DFT results

Calculations on Pt2TaAl (space group Pmm2) with DFT (LDA) yield an average DOS within approximately ±0.2 eV of the Fermi level of 0.464 states/eV per atom and an average vF of 4.509 10⁵ m/s. Calculations on ScTe (space group P-6m2) with HSE12+SOC yield a V/N of 25.1 Å³/atom. When ScTe (P63/mmc) is measured, the volume is 24.71 Å³/atom (293 K, diffraction). Calculations on AuCaSi (space group P4/nmm) (cell parameters taken from CaRhSi) with DFT-r2SCAN yield a c-axis resistivity scaling figure of merit (ρ0λ) of 37.09 10⁻¹⁶ Ω m². With LDA+SOC, we obtain for Mn2B (space group I4/mcm) an average DOS within approximately ±0.2 eV of the Fermi level of 0.828 states/eV per atom.